Calculated properties

1. Y₃Si₂C₂ in Cmmm: PBE volume 18.8 Å³/atom
2. matlockite-type CaIF in P4/nmm: HSE06+D3 volume 22.9 Å³/atom
3. NbLuBa₂O₆ in I4/m: r²SCANh volume 14.7 Å³/atom
4. D024 Pt₃Hf: r2SCAN volume 16.1 Å³/atom; vs measured: volume 15.83 Å³/atom (diffraction)
5. delta′-NbN in P63/mmc: r2SCAN volume 10.7 Å³/atom; vs measured: volume 10.55 Å³/atom (diffraction)
6. FeCaOSe in Cmc2₁: r2SCAN volume 18.8 Å³/atom
7. YMnNi4 in F-43m: r2SCAN volume 13.6 Å³/atom
8. (H3O)AlF4 in C2/m: r²SCAN+rVV10 volume 9.3 Å³/atom
9. Bi₂MnCa in P4/nmm: r2SCAN volume 28.3 Å³/atom; vs measured: volume 28.05 Å³/atom (diffraction)
10. BeSbF₅ in P1: r²SCAN+rVV10 volume 13.8 Å³/atom
11. NiGaO₅As in C2/c: HSE06 volume 11.4 Å³/atom
12. FeBaSi₂O₆ in C2/c: r²SCAN+U volume 12.5 Å³/atom
13. CuMn4O8 in Cm: r2SCAN volume 10.2 Å³/atom
14. AlBiF₆ in R3̄m: r2SCAN volume 11.1 Å³/atom
15. Ba3CrN3 in P63/m: r2SCAN volume 23.4 Å³/atom
16. Ba2YRuO6 in Fm-3m: r2SCAN volume 14.6 Å³/atom; vs measured: volume 14.50 Å³/atom (diffraction)
17. LiClO3 in P1: r2SCAN volume 12.8 Å³/atom
18. Ti₂LiAsTe₂ in R3̄m: r²SCAN+rVV10 volume 20.7 Å³/atom
19. ThHO in F-43m: PBE volume 14.4 Å³/atom
20. VK₄Br₆ in Im3̄m: r²SCAN+U volume 36.5 Å³/atom
21. CuNa₂KGe₄ in Pmmn: PBE volume 25.4 Å³/atom
22. Re₂Gd₃B₁₀ in P2/m: PBE volume 11.0 Å³/atom
23. As3PTeS4 in P-1: r²SCAN+D4 volume 27.2 Å³/atom
24. BiMg₄KSb₂ in R3̄m: r²SCAN+rVV10 volume 30.6 Å³/atom